Simulation summary

AgAuNi2Pd2Sn2 [P3m1], 1 + 1 superlattice
functional: PBEsol
average volume per atom: 18 Å^3/atom

chalcopyrite AgAlSe2 [I-42d]
functional: PBEsol
CBM effective mass: 0.12 m_e

Ba₂SnGeO₆ [P4/mmm], 1 + 1 superlattice
functional: PBEsol+D3(BJ)
remark: doubtful: it includes the strain energy of another functional's geometry
formation energy: -2.4 eV atom⁻¹

Hg2TeSe [P3m1], 3 + 3 superlattice
functional: PET-OMAD-S+D3(BJ) (machine-learned potential)
average volume per atom: 31 Å^3/atom

Bi₂Se₂Te, nanosheet, two layers, parallel, Se over Se
functional: r2SCAN
VBM depth below vacuum: 6.0 eV

CoNi₃Al₄Si₄ [Cm], 2 + 2 superlattice
functional: MACE-MPA-0 (machine-learned potential)
bulk elastic modulus: 138 GPa

palladium [Fm3̄m]
functional: RPBE
remark: doubtful
density of states within about 0.4 eV of the Fermi energy: 1.682 states/eV per atom

Ga₃SbPAs [Pmm2], 1 + 1 superlattice
functional: PBEsol+D3(BJ)
average volume per atom: 23 Å^3/atom

fcc elemental rhodium
functional: PET-OMAD-S (machine-learned potential)
average volume per atom: 13 Å^3/atom
measured: volume 13.75 Å³/atom (diffraction)

Ba₂NbTiO₆ [P4/mmm]
functional: SevenNet-0 (machine-learned potential)
Hill shear modulus: 82.07 GPa
E_VRH: 209.7 GPa
elastic stiffness coefficient c11: 267.5 GPa
elastic stiffness coefficient c12: 100.7 GPa
elastic stiffness coefficient c13: 103.4 GPa
elastic stiffness coefficient c33: 262.5 GPa

NbSSe, nanosheet, two layers, turned 180°, Se over a hollow
functional: LDA
remark: doubtful
work function Φ: 6.1 eV

Ni₃Sn₂BiSb [Cm], 1 + 1 superlattice
functional: r2SCAN
density of states within about 0.4 eV of the Fermi energy: 0.433 states/eV per atom

NaLiAl₂S₄ [P3m1], 1 + 1 superlattice
functional: GW (G0W0 from PBE)
theoretical Eg: 1.9 eV

ZrTiCr2N4 [P4/mmm], 2 + 2 superlattice
functional: PBE
density of states within about 0.4 eV of the Fermi energy: 0.389 states/eV per atom
degree of spin polarisation around EF: 9.22 %
max. atomic spin moment ms: 2.617 Bohr magnetons

hafnium(IV) selenide, nanosheet, two layers, parallel, Se over Se
functional: LDA
adhesion energy between the two layers: 0.107 J/m2

SiGeTeS₃ [P2], 2 + 2 superlattice
functional: PET-MAD-S 1.6+D3(BJ) (machine-learned potential)
formation energy: -0.5 eV atom⁻¹

Mo₂W₂SeTe₇ [Pm], 1 + 1 superlattice
functional: GLLB-SC
harmonic average of the effective mass of holes over crystal directions: 0.537 m_e

chromium diselenide, nanosheet, two layers, turned 180°, Se over Cr
functional: rVV10
net magnetic moment μ: 0.7 μB per atom

niobium(IV) sulfide, nanosheet, two layers, parallel, S over S
functional: PBE+D3(BJ)
work function Φ: 6.1 eV

TaNb3C4 [Pmm2]
functional: revPBE
density of states within about 0.4 eV of the Fermi energy: 0.451 states/eV per atom

SnO2, sheet
functional: SevenNet-l3i5+D3(BJ) (machine-learned potential)
formation energy: -1.5 eV atom⁻¹

TaSnC₂ [P6₃mc]
functional: PBEsol
average volume per atom: 15 Å^3/atom

Lu₂Au₂SnGe [P3m1], 1 + 1 superlattice
functional: PET-OMAD-S (machine-learned potential)
Hill shear modulus: 37.91 GPa
E_VRH: 99.84 GPa
highest Gamma-point phonon wavenumber of the calculated cell: 171.4 cm-1
polycrystalline Poisson's ratio ν (Hill average): 0.317
longitudinal acoustic velocity (polycrystalline average): 3.374 km s⁻¹
polycrystalline shear wave velocity: 1.747 km s⁻¹

HfZrTi₂N₂ [Pm], 1 + 1 superlattice
functional: PBE
Zr–neighbour distance averaged over the 3 closest atoms: 2.256 Å
Hf–neighbour distance averaged over the 3 closest atoms: 2.238 Å